Simulation summary

Crystal; Space group; Method; Magnetization M [μB/atom]; lab value
S2SnZr; P6_3/mmc; r2SCAN meta-GGA; 0.17; -
Ba2S2Se2Ta; I4/mmm; r2SCAN+rVV10; 0.00; -
SrAm2Se4; I-42d; r2SCAN+rVV10; 1.71; -
FPuS; P4/nmm; r2SCAN meta-GGA; 1.67; -
La5P2Sn2; Cmce; r2SCAN+rVV10; 0.00; -
PuO(CO3); P63/mmc; r2SCAN+U; 0.00; -
CoPdSc3; Fmmm; r2SCAN meta-GGA; 0.00; -
AcO6PuZr; P-31c; r2SCAN meta-GGA; 0.00; -
Ce2Ni7-type La2Ni7; -; r2SCAN meta-GGA; 0.15; saturation moment per atom = 0.06778 μB (polycrystal, in a saturating field, 5 K, magnetisation to 9 T)
EuGaO6Te; P-31c; r2SCAN meta-GGA; 0.67; -
As3Co4S5; R3; r2SCAN meta-GGA; 0.08; -
PaSb2Se6Tl2; C2/m; r2SCAN+rVV10; 0.00; -
Cl8CrInSn2; P-1; r2SCAN+U+rVV10; 0.25; -
Br4CeH2La; P-6m2; r2SCAN+rVV10; 0.00; -
BaCr4La4O15Ti; Cmmm; r2SCAN+U; 0.00; -
BeCrCs2S4; Fddd; r2SCAN+rVV10; 0.00; -
AlCr2Si3; P4mm; r2SCAN meta-GGA; 0.17; -
Ti2MnIr2ZnAl2; P-4m2; r2SCAN meta-GGA; 0.00; -
Rb4LiCe3Se8; R-3m; r2SCAN+rVV10; 0.06; -
Al4CoNi3; P4/mmm; r2SCAN meta-GGA; 0.00; -
Cr2Pd9Sn; P4/mmm; r2SCAN meta-GGA; 0.00; -
CoH3Lu; Cmcm; r2SCAN meta-GGA; 0.00; -
Ca6InZn2; Immm; r2SCAN meta-GGA; 0.01; -
Li2YPuF8; I-4; r2SCAN meta-GGA; 0.42; -
La2CoMnO6; P21/c; r2SCAN+U; 0.60; saturation moment per atom = 0.568 μB (powder, 5 K, vibrating-sample magnetometry at 5 T)
K3O2Pd; Pnnm; r2SCAN meta-GGA; 0.00; -
VFe4Ni15; P4/mmm; r2SCAN meta-GGA; 0.00; -
CaMnAgP; P4/nmm; r2SCAN meta-GGA; 0.00; -
La8In3; C2/m; r2SCAN meta-GGA; 0.00; -
Fe3Sb; Fm-3m; r2SCAN meta-GGA; 1.82; -
FeMn3; Pmmm; r2SCAN meta-GGA; 1.39; -
Ni6PdPt; P4/mmm; r2SCAN meta-GGA; 0.68; -